First-principles data

At the r2SCAN+D3(BJ) level, TiPt2SSe5 (No. 156) (+1% biaxial strain in the (0001) plane) shows a volume of 21.3 Å³ per atom.

According to r2SCAN+D3(BJ), C8H6Se2 (No. 14) has a volume of 12.0 Å³ per atom.

According to SevenNet-l3i5 (machine-learned potential), TaNb2Si3Ge3 (No. 5) has a volume of 15.6 Å³ per atom.

According to MACE-MPA-0+D3(BJ) (machine-learned potential), Al2SSe2 (No. 109) (at 1 GPa) has a volume of 25.4 Å³ per atom.

At the r2SCAN level, chalcopyrite CuBSe2 (-3% biaxial strain in the (001) plane) shows a volume of 16.4 Å³ per atom.

In the lab, unstrained VO2 (Pnma) shows a volume of 11.21 Å³/atom (diffraction). According to PBEsol, paramontroseite VO2 (No. 62) (-2% uniaxial strain along [001]) has a volume of 10.3 Å³ per atom.

Measurements on Ni3Sb (Pmmn) at ambient pressure find a volume of 13.02 Å³/atom (diffraction). At the PET-OMat-S (machine-learned potential) level, Ni3Sb (P63/mmc) (at 5 GPa) shows a volume of 12.5 Å³ per atom.

According to PBEsol, PdNi2AgIn2 intermetallic (No. 65) has a volume of 17.5 Å³ per atom.

At the r2SCAN level, Ge3Si (No. 44) shows a volume of 22.1 Å³ per atom.

Experimentally, C3H9Br2IS (C2/c) at ambient pressure has a volume of 15.46 Å³/atom (293 K, diffraction). According to HSE06, C3H9Br2IS (C2/c) (at 4 GPa) has a volume of 12.4 Å³ per atom.

At the r2SCAN level, lanthanum nickel carbide (La3Ni2C6) (No. 139) shows a volume of 15.0 Å³ per atom.

According to PBEsol, Ta2NbW8 intermetallic (No. 12) (at 6 GPa) has a volume of 15.8 Å³ per atom.